DFT results

Calculations on Ta3Ti5C4 (space group No. 8) with DFT-r2SCAN yield a density of states within about 0.4 eV of the Fermi energy of 0.583 states/eV per atom.

With evGW0@r²SCAN, we obtain for Zr-site Pb in t-ZrO2 (1 in 8) a calculated maximum gap around the Fermi energy of 4.117 eV and a calculated electronic gap between occupied and empty levels of 4.117 eV. Experimentally, undoped ZrO2 (tetragonal, P42/nmc) has a band gap of 5.8 eV.

Calculations on Hf-site Zr in Hf2CSn (space group No. 166) (1 in 14) with r²SCAN+D3(BJ)-ATM yield a density of states within about 0.4 eV of the Fermi energy of 0.428 states/eV per atom.

Calculations on WMo3Ta4N4 (space group No. 107) with DFT-PBEsol yield an average volume per atom of 12.2 Å3/atom.

With DFT-HSE06, we obtain for Cu-site Co in Cu3Au (space group No. 194) (1 in 18) (remark: doubtful) a density of states within about 0.4 eV of the Fermi energy of 0.255 states/eV per atom and a net magnetic moment of the simulation cell (spin only) of 1.989 μ_B.

With BLYP+D3(BJ), we obtain for Cs2PoI6 (space group No. 225) an average volume per atom of 45.7 Å3/atom. As measured, Cs2PoI6 (Fm-3m) has a volume of 45.52 Å³/atom (diffraction).

Calculations on fluorite CaF2 with HISS yield a calculated direct gap Eg,dir of 10.79 eV. Experimentally, CaF2 (Fm-3m) has a smallest direct gap of 11.7 eV (fluorite, single crystal, Γ15-Γ1 interband transition, above exciton peak, reflection spectra).

With HISS+SOC, we obtain for the (11-20) surface of ScInSe2 (space group R3m) (9.6 Å film) a calculated electronic band gap of 1.51 eV.

Calculations on FrK2H3 (space group P-3m1) with PET-MAD-S 1.6+D3(BJ) (machine-learned potential) yield a bulk modulus of 15 GPa.

Calculations on N-site C (site 4 of 5) in Ga3In3N5As (space group No. 8) (1 in 15) with DFT-PBEsol yield a density of states within about 0.4 eV of the Fermi energy of 0.045 states/eV per atom.

With DFT-HSE06, we obtain for the (010) surface of BaVSn2F8 (space group P-1) (11.0 Å film) an ionization energy of 4.20 eV.

Calculations on a sheet of TeAsI (space group P21/m) (1 layer) with rVV10 yield a heat of formation of -0.19 eV per atom.